crystal, symmetry, case, theory, remark, result, measured
orthorhombic CsB2C6, Amm2, "+1.6% uniaxial strain along [010], other dimensions held", LDA, "doubtful: the k-mesh, or the interpolation on it, may be too coarse", density of states within about 0.2 eV of the Fermi level 0.239 states/eV per atom, -
molybdenum(VI) oxide, -, "sheet, -2% biaxial strain in its plane", r2SCAN, -, height between the outermost atoms 6.440 Å; shortest distance from O to its first shell of neighbours 1.670 Å; longest distance from O to its first shell of neighbours 1.913 Å, -
cubic Ge3C5, P-43m, -, GW (G0W0 from PBEsol), -, theoretical band gap 1.85 eV, -
orthorhombic Ba2YInSe5, Cmc2_1, -, WC, -, theoretical band gap 1.04 eV, "band gap 2.31 eV (powder, diffuse reflectance)"
monoclinic Nb3W3C5, Cm, +0.8% biaxial strain in the (001) plane, PBE, -, volume 11.8 Å³/atom, -
orthorhombic Hf3Zr4Sn, Pmm2, -, MACE-MPA-0 (machine-learned potential), -, volume 22.7 Å³/atom, -
orthorhombic Ta2NbVSi4, Pmmm, -, rSCAN, -, density of states within about 0.2 eV of the Fermi level 0.487 states/eV per atom, -
rhombohedral GaZnInO4, R3m, on the lattice of GaCdInO4, B3LYP, -, theoretical smallest direct gap 2.781 eV, unstrained GaZnInO4 (R-3m): band gap 3.5 eV (single crystal)
beta-silicon nitride, P6_3/m, +1.5% biaxial strain in the (0001) plane, PBE, -, volume 10.9 Å³/atom, "unstrained Si3N4 (P63/m): volume 10.40 Å³/atom (295 K, diffraction)"
MoSnS4, -, sheet, HSEsol, doubtful: this k-mesh is coarse for a metal, work function 5.95 eV, -
rhombohedral magnesium metasilicate, R32, +2.4% uniaxial strain along [1-100], PBE, doubtful, hole mass (harmonic mean over directions) 2.551 m_e, -
TaNbN2, C2/m, -, PBEsol, -, volume 10.4 Å³/atom, -
monoclinic In2GeSnO7, Cm, -, PBEsol, -, theoretical band gap 1.63 eV, -
HfSiO4, F-43m, +2% biaxial strain in the (111) plane, PBE, -, volume 23.7 Å³/atom, unstrained HfSiO4 (I41/amd): volume 10.73 Å³/atom (diffraction)
trigonal AgInAu2Sn, P3m1, at 6 GPa, PBE, -, density of states within about 0.2 eV of the Fermi level 0.307 states/eV per atom, -
GeBiSbTe4, -, sheet, HSE06, -, theoretical smallest direct gap 1.300 eV, -